Calculated properties

Task: estimate the DFT (PBEsol) result for CeRbS₂ (R3̄m, rhombohedral) (uniaxial strain ∥ [11̄00]: -1.2%).
Answer: c 22.76 Å, crystal density 4.253 g cm⁻³, mean NN distance 2.943 Å, distance from rubidium to the closest atom in its first coordination shell 3.312 Å, largest Rb–ligand distance in the first coordination shell 3.318 Å and average transverse strain 0.283 %
In experiments on unstrained CeRbS2 (R-3m), a = 4.249, c = 22.843 Å (powder diffraction).

Task: estimate the r2SCAN meta-GGA result for GaZr₂O (Cm, monoclinic) (remark: doubtful: two programs disagree under PBEsol).
Answer: c 7.577 Å

Task: estimate the r2SCAN meta-GGA result for Al₄B₂As₃Sb₃ (P3m1, trigonal) (remark: doubtful: two programs disagree under PBEsol).
Answer: c 19.95 Å

Q: What does HSE06 hybrid DFT give for B2NP (R3m) (+1.5% biaxial strain in the (10-10) plane)?
A: The c is 14.60 Å, the crystal density is 3.110 g cm⁻³, the mean NN distance is 1.686 Å, the distance from boron to the closest atom in its first coordination shell is 1.589 Å, the largest B–ligand distance in the first coordination shell is 1.990 Å and the (101̄0) out-of-plane strain is -0.507 %.

Q: What does r2SCAN meta-GGA give for ZrTe (P-6m2) (+2.4% biaxial strain in the (10-10) plane)?
A: The c is 3.962 Å, the crystal density is 7.301 g cm⁻³, the mean NN distance is 2.944 Å, the distance from tellurium to the closest atom in its first coordination shell is 2.944 Å, the largest Te–ligand distance in the first coordination shell is 2.969 Å and the (101̄0) out-of-plane strain is -2.208 %.
Experimentally, unstrained ZrTe (P-6m2) has a = 3.763, c = 3.862 Å (diffraction).

Task: estimate the r2SCAN meta-GGA result for LuKSe₂ (P3̄m1, trigonal) (biaxial ε∥ = +1%, (101̄0) plane).
Answer: c 7.885 Å, crystal density 5.393 g cm⁻³, mean NN distance 2.959 Å, distance from potassium to the closest atom in its first coordination shell 3.350 Å, largest K–ligand distance in the first coordination shell 3.351 Å and (101̄0) out-of-plane strain -0.528 %

Task: estimate the r2SCAN meta-GGA result for ordered CGe₀.₄Si₀.₆ (Imm2, orthorhombic) (remark: doubtful).
Answer: c 30.41 Å

Task: estimate the HSE06 hybrid DFT result for ordered Mg₀.₅Cd₀.₅GeAs₂ (I4̄, tetragonal) (uniaxial strain ∥ [100]: +2%).
Answer: c 11.11 Å, crystal density 4.800 g cm⁻³, mean NN distance 2.493 Å, distance from magnesium to the closest atom in its first coordination shell 2.624 Å, largest Mg–ligand distance in the first coordination shell 2.626 Å and average transverse strain -0.688 %

Q: What does HSE06 hybrid DFT give for ZnO (biaxial ε∥ = -3%, (101̄0) plane)?
A: The c is 5.065 Å, the crystal density is 5.824 g cm⁻³, the mean NN distance is 1.962 Å, the distance from zinc to the closest atom in its first coordination shell is 1.962 Å, the largest Zn–ligand distance in the first coordination shell is 1.972 Å and the (101̄0) out-of-plane strain is 3.257 %.
As measured, unstrained ZnO (hexagonal, P63mc) has a density of 5.66 g/cm³. As measured, unstrained ZnO (wurtzite, P63mc) has a = 3.24, c = 5.196 Å.

Task: estimate the HSE06 hybrid DFT result for CdAg₂GeS₄ (I4̄2m, tetragonal) (uniaxial strain ∥ [100]: +1%).
Answer: c 11.74 Å, crystal density 4.713 g cm⁻³, mean NN distance 2.358 Å, distance from sulfur to the closest atom in its first coordination shell 2.234 Å, largest S–ligand distance in the first coordination shell 2.573 Å and average transverse strain -0.413 %
Experimentally, unstrained CdAg2GeS4 (orthorhombic, Pmn2_1, Pmn21) has a density of 4.8334 g/cm³ (X-ray density).

Task: estimate the HSE06 hybrid DFT result for TlLi₂PO₄ (I4̄2m, tetragonal) (uniaxial strain ∥ [100]: -1.5%).
Answer: c 7.290 Å, crystal density 5.150 g cm⁻³, mean NN distance 1.827 Å, distance from oxygen to the closest atom in its first coordination shell 1.549 Å, largest O–ligand distance in the first coordination shell 1.549 Å and average transverse strain 0.710 %

Q: What does r2SCAN+rVV10 give for NbF4 (I4/mmm) (+2% uniaxial strain along [100])?
A: The c is 7.792 Å, the crystal density is 4.272 g cm⁻³, the mean NN distance is 1.945 Å, the distance from fluorine to the closest atom in its first coordination shell is 1.873 Å, the largest F–ligand distance in the first coordination shell is 2.075 Å and the average transverse strain is -0.102 %.
Experiment gives unstrained NbF4 (I4/mmm) a = 4.081, c = 8.162 Å (powder X-ray diffraction) and a density of 4.01 g/cm³ (powder, directly observed density).

Q: What does r2SCAN meta-GGA give for 2H-BaNiO3 (P63/mmc) (+1.5% biaxial strain in the (10-10) plane)?
A: The c is 4.851 Å, the crystal density is 6.008 g cm⁻³, the mean NN distance is 2.062 Å, the distance from barium to the closest atom in its first coordination shell is 2.811 Å, the largest Ba–ligand distance in the first coordination shell is 3.057 Å and the (101̄0) out-of-plane strain is -0.870 %.
In experiments on unstrained BaNiO3 (hexagonal, P63/mmc), a = 5.631, c = 4.808 Å.

Q: What does r2SCAN meta-GGA give for BSiPN4 (R3) (+4.5% biaxial strain in the (10-10) plane)?
A: The c is 14.16 Å, the crystal density is 2.377 g cm⁻³, the mean NN distance is 1.523 Å, the distance from boron to the closest atom in its first coordination shell is 1.454 Å, the largest B–ligand distance in the first coordination shell is 1.495 Å and the (101̄0) out-of-plane strain is -1.789 %.

Task: estimate the HSE06 hybrid DFT result for MgCs₂H₄ (I4/mmm, tetragonal) (uniaxial strain ∥ [100]: -0.8%).
Answer: c 14.99 Å, crystal density 3.541 g cm⁻³, mean NN distance 2.312 Å, distance from magnesium to the closest atom in its first coordination shell 1.943 Å, largest Mg–ligand distance in the first coordination shell 2.156 Å and average transverse strain 0.180 %
Experimentally, unstrained MgCs2H4 (I4/mmm) has a = 4.326, c = 14.76 Å (X-ray and neutron powder diffraction at ambient conditions).

Task: estimate the r2SCAN meta-GGA result for ordered BeS₀.₅Se₀.₅ (P4̄m2, tetragonal) (biaxial ε∥ = -1%, (100) plane).
Answer: c 4.967 Å, crystal density 3.440 g cm⁻³, mean NN distance 2.141 Å, distance from selenium to the closest atom in its first coordination shell 2.197 Å, largest Se–ligand distance in the first coordination shell 2.208 Å and (100) out-of-plane strain 0.482 %